| Formula | Symmetry | System | Method | Result | expt. |
|---|---|---|---|---|---|
| In₄Sb₃P | P-43m, #215 | - | GGA-PBEsol | Voigt–Reuss–Hill shear modulus 22.42 GPa; Hill-averaged Young's modulus 58.11 GPa; maximum zone-centre phonon frequency ω_max of the modelled cell 274.0 cm⁻¹; excess enthalpy over a mechanical mixture of F-43m InP and F-43m InSb 33.27 meV/atom; Poisson's ratio (Voigt–Reuss–Hill average) 0.296; Vickers hardness predicted by an empirical model 3.386 GPa | - |
| Ag₂CuIn | I-4m2, #119 | - | PET-MAD-S 1.6 (machine-learned potential) | Voigt–Reuss–Hill shear modulus 17.75 GPa; Hill-averaged Young's modulus 49.97 GPa; elastic stiffness c11 95.46 GPa; elastic stiffness c12 84.31 GPa; elastic stiffness c13 88.28 GPa; elastic stiffness c33 104.6 GPa | - |
| RhPtRuAl3 | P4mm | - | PET-OMat-S (machine-learned potential) | Voigt–Reuss–Hill shear modulus 92.48 GPa; Hill-averaged Young's modulus 238.8 GPa; elastic stiffness c11 285.5 GPa; elastic stiffness c12 159.6 GPa; elastic stiffness c13 120.8 GPa; elastic stiffness c33 339.9 GPa | - |
| hexagonal diamond Si | P6₃/mmc, #194 | - | GGA-PBEsol | Voigt–Reuss–Hill shear modulus 60.79 GPa; Hill-averaged Young's modulus 149.9 GPa; elastic stiffness c11 185.7 GPa; elastic stiffness c12 53.62 GPa; elastic stiffness c13 37.84 GPa | Si (Fd-3m): shear modulus 63.7 GPa (300 K), Young's modulus 161 GPa (polycrystal, approximate value) |
| zinc-blende AlP | F-43m | - | GGA-PBE | Voigt–Reuss–Hill shear modulus 47.23 GPa; Hill-averaged Young's modulus 119.0 GPa; elastic stiffness c11 125.7 GPa; elastic stiffness c12 60.96 GPa; elastic stiffness c44 60.82 GPa; maximum zone-centre phonon frequency ω_max of the modelled cell 427.0 cm⁻¹ | - |
| rocksalt SrSe | - | - | GGA-PBEsol | Voigt–Reuss–Hill shear modulus 29.27 GPa; Hill-averaged Young's modulus 72.32 GPa; elastic stiffness c11 107.0 GPa; elastic stiffness c12 14.83 GPa; elastic stiffness c44 21.42 GPa; Poisson's ratio (Voigt–Reuss–Hill average) 0.235 | - |
| NaInSe2 | R-3m | - | GGA-PBEsol | Voigt–Reuss–Hill shear modulus 25.37 GPa; Hill-averaged Young's modulus 63.40 GPa; elastic stiffness c11 88.99 GPa; elastic stiffness c12 29.81 GPa; elastic stiffness c13 22.39 GPa | - |
| β′-MgAg | - | at 10 GPa | PET-OMAD-S (machine-learned potential) | Voigt–Reuss–Hill shear modulus 41.03 GPa; Hill-averaged Young's modulus 110.0 GPa; elastic stiffness c11 135.4 GPa; elastic stiffness c12 104.1 GPa; elastic stiffness c44 76.41 GPa; Poisson's ratio (Voigt–Reuss–Hill average) 0.340 | MgAg (beta', Pm-3m) at ambient pressure: C12 59.3 GPa (single crystal, 77 K), C44 47.55 GPa (single crystal, 300 K); MgAg (Pm-3m) at ambient pressure: C11 85 GPa |
| CsNa₃Cl₄ | Pm-3m, #221 | - | DFT-LDA | Voigt–Reuss–Hill shear modulus 10.73 GPa; Hill-averaged Young's modulus 28.00 GPa; maximum zone-centre phonon frequency ω_max of the modelled cell 247.6 cm⁻¹; Poisson's ratio (Voigt–Reuss–Hill average) 0.304; polycrystalline longitudinal sound velocity 3.836 km/s; aggregate shear-wave velocity VS 2.034 km/s | - |
| InB3N4 | P-43m | - | MACE-MPA-0 (machine-learned potential) | Voigt–Reuss–Hill shear modulus 99.19 GPa; Hill-averaged Young's modulus 260.1 GPa; elastic stiffness c11 369.3 GPa; elastic stiffness c12 159.6 GPa; elastic stiffness c44 95.59 GPa; Poisson's ratio (Voigt–Reuss–Hill average) 0.311 | - |
| Sr₂NCl | R-3m, #166 | - | GGA-PBEsol | Voigt–Reuss–Hill shear modulus 32.12 GPa; Hill-averaged Young's modulus 80.25 GPa; elastic stiffness c11 102.6 GPa; elastic stiffness c12 31.55 GPa; elastic stiffness c13 29.83 GPa | - |
| Ge₅C₃ | P-43m, #215 | - | GGA-PBE | Voigt–Reuss–Hill shear modulus 93.59 GPa; Hill-averaged Young's modulus 224.4 GPa; maximum zone-centre phonon frequency ω_max of the modelled cell 593.1 cm⁻¹; mixing energy relative to Ge and C in the Fd-3m structure 602.5 meV/atom; Poisson's ratio (Voigt–Reuss–Hill average) 0.199; Vickers hardness predicted by an empirical model 14.13 GPa | - |
| ScInN₂ | P-4m2, #115 | -1% biaxial strain in the (001) plane | GGA-PBEsol | Voigt–Reuss–Hill shear modulus 42.86 GPa; Hill-averaged Young's modulus 117.1 GPa; elastic stiffness c11 238.1 GPa; elastic stiffness c12 75.61 GPa; elastic stiffness c13 125.3 GPa | - |
| SrAs₂O₆ | P-31m, #162 | - | PET-OMAD-S (machine-learned potential) | Voigt–Reuss–Hill shear modulus 57.51 GPa; Hill-averaged Young's modulus 147.6 GPa; elastic stiffness c11 265.8 GPa; elastic stiffness c12 106.0 GPa; elastic stiffness c13 55.56 GPa; elastic stiffness c33 135.0 GPa | - |
| Ta₂WRu | P4/mmm, #123 | - | MACE-MPA-0 (machine-learned potential) | Voigt–Reuss–Hill shear modulus 116.3 GPa; Hill-averaged Young's modulus 307.2 GPa; elastic stiffness c11 465.7 GPa; elastic stiffness c12 199.7 GPa; elastic stiffness c13 191.2 GPa; elastic stiffness c33 473.9 GPa | - |
| AlB2-type ZrB₂ | P6/mmm, #191 | - | PET-OMAD-S (machine-learned potential) | Voigt–Reuss–Hill shear modulus 201.2 GPa; Hill-averaged Young's modulus 463.1 GPa; elastic stiffness c11 512.5 GPa; elastic stiffness c12 48.82 GPa; elastic stiffness c13 129.3 GPa; elastic stiffness c33 356.6 GPa | shear modulus 225 GPa (298 K, common value for TiB2, ZrB2 and HfB2), Young's modulus 500 GPa (ceramic, 298 K), C11 567.8 GPa (single crystal, 300 K), C12 56.9 GPa (single crystal, 300 K), C13 120.5 GPa (single crystal, 300 K), C33 436 GPa (hexagonal) |
| Sn₂GeSi | P-4m2, #115 | +1.2% biaxial strain in the (001) plane | GGA-PBEsol | Voigt–Reuss–Hill shear modulus 34.08 GPa; Hill-averaged Young's modulus 84.34 GPa; elastic stiffness c11 104.2 GPa; elastic stiffness c12 18.83 GPa; elastic stiffness c13 38.00 GPa; elastic stiffness c33 83.68 GPa | - |
| GaBP2 | P-4m2 | +2% biaxial strain in the (001) plane | GGA-PBEsol | Voigt–Reuss–Hill shear modulus 80.45 GPa; Hill-averaged Young's modulus 192.3 GPa; elastic stiffness c11 209.0 GPa; elastic stiffness c12 30.38 GPa; elastic stiffness c13 66.88 GPa | - |
| CuAu-ordered GaAlN₂ | P-4m2, #115 | - | GGA-PBEsol | Voigt–Reuss–Hill shear modulus 111.2 GPa; Hill-averaged Young's modulus 280.6 GPa; elastic stiffness c11 383.3 GPa; elastic stiffness c12 53.25 GPa; elastic stiffness c13 153.9 GPa | - |
| Ru2GeSi | P4/mmm | - | MACE-MPA-0 (machine-learned potential) | Voigt–Reuss–Hill shear modulus 97.83 GPa; Hill-averaged Young's modulus 263.4 GPa; elastic stiffness c11 489.1 GPa; elastic stiffness c12 176.1 GPa; elastic stiffness c13 193.6 GPa; elastic stiffness c33 465.4 GPa | - |
| BAl2AsSb2 | I-4m2 | - | PET-OMAD-S+D3(BJ) (machine-learned potential) | Voigt–Reuss–Hill shear modulus 35.75 GPa; Hill-averaged Young's modulus 92.01 GPa; elastic stiffness c11 118.9 GPa; elastic stiffness c12 33.46 GPa; elastic stiffness c13 57.02 GPa; elastic stiffness c33 117.3 GPa | - |
| YPtAs | F-43m, #216 | - | GGA-PBEsol | Voigt–Reuss–Hill shear modulus 37.71 GPa; Hill-averaged Young's modulus 101.8 GPa; elastic stiffness c11 163.0 GPa; elastic stiffness c12 88.83 GPa; elastic stiffness c44 38.13 GPa; Poisson's ratio (Voigt–Reuss–Hill average) 0.350 | - |
| TaV₂CN₂ | P3m1, #156 | - | PET-MAD-S 1.6 (machine-learned potential) | Voigt–Reuss–Hill shear modulus 225.1 GPa; Hill-averaged Young's modulus 536.8 GPa; elastic stiffness c11 585.5 GPa; elastic stiffness c12 125.6 GPa; elastic stiffness c13 112.0 GPa; elastic stiffness c33 759.8 GPa | - |
| antifluorite Mg2Ge | Fm-3m | at 4.5 GPa | GGA-PBEsol | Voigt–Reuss–Hill shear modulus 49.47 GPa; Hill-averaged Young's modulus 120.2 GPa; elastic stiffness c11 135.8 GPa; elastic stiffness c12 37.71 GPa; elastic stiffness c44 49.77 GPa; Poisson's ratio (Voigt–Reuss–Hill average) 0.215 | Mg2Ge (Fm-3m) at ambient pressure: shear modulus 46.8 GPa (Voigt average from measured stiffnesses), C11 117.9 GPa (sound velocities), C12 23 GPa, C44 46.5 GPa (sound velocities) |